Calculations on Hf2S3Te (P3m1) with r2SCAN+rVV10 yield a cell volume per atom of 24.7 Å^3/atom.
With vdW-DF2, we obtain for ordered K0.5Li0.5BeP (C2/m) a cell volume per atom of 18.0 Å^3/atom.
With PET-MAD-S 1.6 (machine-learned potential), we obtain for ordered Cd0.5Hg0.5Te0.5Se0.5 (Cm) a cell volume per atom of 32.2 Å^3/atom.
With vdW-DF3-opt1, we obtain for Cu3InSb (P-6m2) a cell volume per atom of 17.2 Å^3/atom.
Calculations on La3ScO (Pm-3m) with r2SCAN meta-GGA yield a cell volume per atom of 26.9 Å^3/atom.
With DFT-LDA, we obtain for LaPtGe3 (I4mm) a cell volume per atom of 19.4 Å^3/atom.
With r2SCAN+D3(BJ), we obtain for ordered In0.125Ga0.875Se0.75S0.25 (P3m1) (at 2 GPa) a cell volume per atom of 23.0 Å^3/atom.
When unstrained LaNbO4 (C2/c) is measured, the volume is 13.95 Å³/atom (diffraction). Calculations on LaNbO4 (I4_1/a) (ε_biax = -0.8% in the (001) plane) with HISS yield a cell volume per atom of 13.8 Å^3/atom.